Computed values

GaAlN2 in No. 156, (11-20)-oriented surface, 9.4 Å film | revPBE (remark: doubtful: it includes the strain energy of another functional's geometry) | surface energy σ: 1.95 J m⁻²
rutile titania | PET-OMAD-S (machine-learned potential) | volume: 10.3 Å³ per atom; vs measured: volume 10.39 Å³/atom (diffraction)
In3GaP4 in No. 160, point defect V_{Ga}^{×}, 32-atom cell | PBEsol (remark: doubtful) | total magnetic moment per cell: 0.243 μB | largest atomic spin magnetic moment: 0.024 μB
cobalt metastannate (CoSnO3) in No. 161 | PBE+U (remark: not the ground state) | largest atomic spin magnetic moment: 2.641 μB
ZnSnS2 in R3m | PBE0@PBE | calculated band gap: 2.13 eV
Cd4ZnTe5 in No. 8, point defect As_{Te} (site 5 of 5), 1 in 15 | LDA | calculated widest band gap in the vicinity of the Fermi level: 0.423 eV | calculated E_LUMO − E_HOMO: 0.000 eV; vs measured: undoped Cd4ZnTe5 (alloy, F-43m): band gap 1.57 eV (300 K, optical transmission cut-on)
lutetium(III) sulfide (Lu2S3) in No. 167, (0001)-oriented surface, 9.0 Å film | PBE | electron affinity χ: 4.59 eV
cubic K2SiF6 in Fm-3m, (110) surface, 11.7 Å film | PBE | surface energy σ: 0.17 J m⁻²
tetratantalum hafnium pentacarbide (HfTa4C5) in No. 12, point defect B_{C} (next to 6 Ta), 1 in 15 | PBEsol | mean density of states in a window of roughly ±0.4 eV centred on EF: 0.281 states/eV per atom
CuPt-type InAlP2, (11-20)-oriented surface, 8.0 Å film | PBE | calculated band gap: 1.49 eV; vs measured: In0.5Al0.5P (zincblende random alloy, F-43m): smallest direct gap 2.6 eV (film, low-temperature optical absorption)
Ti2WSe3Te3, 2D slab | HSEsol (remark: doubtful: this k-mesh is coarse for a metal) | work function φ: 4.97 eV
LiPF6 in R-3, Sn substituting for P, under +3% of biaxial strain in the (0001) plane (on the ordered crystal's own axes), 1 in 4 | PBE | total magnetic moment per cell: 1.001 μB | largest atomic spin magnetic moment: 0.081 μB
CdZnSe2 in No. 156, (11-20)-oriented surface, 10.5 Å film | PBE | electron affinity χ: 4.21 eV
TiVS4 in P2/m, sheet, 1 layer | PBE+D3(BJ) | mean nearest-neighbour (NN) spacing: 2.365 Å | distance between the outermost atomic planes: 2.944 Å | cell length a: 3.247 Å | b-axis length: 5.628 Å
VGe2Sb in No. 160 | PET-MAD-S 1.6 (machine-learned potential) | elastic constant C44: 18.29 GPa
boron nitride (BN) in No. 42, 2D slab, 1 layer | rev-vdW-DF2 | harmonic mean of the directional hole effective masses: 0.645 m0